At the HSE06@PBE level, ordered Mo0.5W0.5O3 (space group P4mm, #99) (+2.25% biaxial strain in the (001) plane) shows a theoretical VBM–CBM gap of 1.75 eV.
At the DFT-PBE level, Mn6Ga2CN (space group P4/mmm, #123) (-1.5% uniaxial strain along [001]) shows a net magnetic moment μ of 0.70 Bohr magnetons per atom.
At the DFT-r2SCAN level, Ag shows a compression modulus of 105 GPa. As measured, it has a bulk modulus of 103.6 GPa (fcc, 298 K).
At the revTPSS level, NbMo (space group Pm-3m, #221) (remark: doubtful) shows a ⟨v_F⟩ of 8.435 10⁵ m/s.
At the DFT-PBEsol level, Ti2CrN3 (space group Immm, #71) (+1.6% biaxial strain in the (001) plane) shows a theoretical VBM–CBM gap of 0.00 eV.
According to DFT-PBEsol, MnCdC2O6 (space group R-3, #148) has a theoretical density of 4.460 g/cc, an avg. NN distance r_NN of 1.479 Å, a cell parameter a of 4.845 Å, a cell parameter along the c axis of 15.79 Å and a ⟨d_NN⟩ (Cd site, 6-fold coordination) of 2.304 Å.
According to GW (G₀W₀@PBEsol), rock-salt PbTe (+2% biaxial strain in the (001) plane) has a theoretical VBM–CBM gap of 1.10 eV. Experimentally, unstrained PbTe (Fm-3m) has a band gap of 0.29 eV (powder, diffuse reflectance).
According to DFT (LDA), InAl2Bi3 (space group P3m1, #156) has a DOS near E_F (about ±0.2 eV) of 0.505 states/eV per atom.